Calculated properties

- Hf3ZrO (space group Pm-3m, no. 221), nitrogen-on-oxygen substitution (N(O)), site fraction 1/8: PBEsol energy of substitution 1.46 eV
- Al2B4PAs5 (space group Cm, no. 8), silicon-on-arsenic substitution (Si(As)) (site 3 of 5), site fraction 1/15: PET-MAD-S 1.6 (machine-learned potential) energy of substitution 0.74 eV
- MnAl (space group P4/mmm, no. 123): PBEsol length of lattice vector a 2.730 Å, lattice parameter c 3.417 Å [observed: a = 2.773, c = 3.608 Å (powder, synchrotron X-ray diffraction)]
- NaY2AgSe4 (space group P2/m, no. 10), neutral missing yttrium atom (v(Y)) (site 1 of 2), calculated in a cell of 32 atoms: PBEsol (remark: doubtful: the moment doesn't fit the electron count, so bands are partly filled on this k-mesh) computed largest eigenvalue gap in the neighborhood of the Fermi level 1.109 eV, computed highest occupied to lowest unoccupied eigenvalue gap 0.000 eV
- Pb3SnS3Se (space group R3m, no. 160): HSE06 computed direct gap E_g,dir 0.522 eV
- NaBa4B3N6 (space group Im-3m, no. 229): GW (G0W0 from r²SCAN) computed largest eigenvalue gap in the neighborhood of the Fermi level 3.427 eV, computed highest occupied to lowest unoccupied eigenvalue gap 3.427 eV
- Sr2MoAlO6 (space group Fm-3m, no. 225), neutral missing oxygen atom (v(O)), 40-atom cell, chemical potentials of the pure elements: PBEsol ΔE_f 5.73 eV
- LaPd2SbP (space group Cmme): WC N(E) within ~0.4 eV of E_F 0.382 states/eV per atom